Calculated properties

Crystal	Symmetry	Case	Method	Remark	Volume [Å³/atom]	experiment
CoNi5Pd3Pt	No. 6	(001) biaxial strain, ε = +1.5%	EAM (force field)	-	13	-
PbSe4Zn2	No. 121	-	GGA-PBEsol	-	25	-
cubic perovskite BaNbO3	No. 221	(111) biaxial strain, ε = +0.5%	r²SCAN	-	14	unstrained BaNbO3 (Pm-3m): volume 13.18 Å³/atom (diffraction)
Hf6PtSn	No. 147	-	PET-OMat-S (machine-learned potential)	-	21	-
ordered AgZnAl0.5Ga0.5Se3	No. 1	uniaxially strained by -3% along [010]	HSE	-	24	-
AlCl6Lu	No. 5	-	r2SCAN+D3(BJ)	-	25	-
BaNiSi	No. 198	-	r²SCAN	-	23	-
InP7Sc4Y2	No. 166	at 4.5 GPa	PET-OMAD-S (machine-learned potential)	-	19	-
In3Ga3P2As4	P3m1	-	HSE	-	25	-
CrPS2	No. 12	-	r²SCAN	-	18	-
InSeCl7	P1	at 3 GPa	rev-vdW-DF2	-	24	-
CIN	No. 59	-	SevenNet-l3i5+D3(BJ) (machine-learned potential)	doubtful: it relaxed to a cell whose proportions differ from the given one's by over 8%	26	-
B5GaP6	No. 156	(10-10) biaxial strain, ε = -1.5%	r²SCAN	-	13	-
BiCuS2SeSr	No. 63	-	GGA-PBEsol	-	23	-
hexagonal Pd2Si	-	uniaxially strained by +0.75% along [11-20]	SevenNet-0 (machine-learned potential)	-	15	unstrained Pd2Si (P-62m): volume 13.94 Å³/atom (diffraction)
Rh2Pd2SbAs	P4mm	-	MACE-MPA-0 (machine-learned potential)	-	17	-
delafossite CoO2Pd	-	uniaxially strained by -2% along [0001]	GGA-PBEsol	-	10	-
Co2IrZr3	No. 164	-	GGA-PBEsol	-	16	-
chalcopyrite As2CdSi	No. 122	uniaxially strained by +1% along [001]	GGA-PBEsol	-	24	-
Y6ScInN8	P2/m	-1% biaxial strain in the (100) plane	GGA-PBEsol	-	14	-
tetragonal BMo2	-	-	PET-OMAD-S (machine-learned potential)	-	12	volume 12.15 Å³/atom (diffraction)
Br5ClGeTl2	No. 107	-	PET-OMat-S (machine-learned potential)	-	32	-
CO2	No. 62	at 1.5 GPa	HSE06+D3	-	13	CO2 (Pa-3) at ambient pressure: volume 14.82 Å³/atom (150 K, diffraction)
Ge4ScTiZr4	No. 83	-	GGA-PBEsol	-	18	-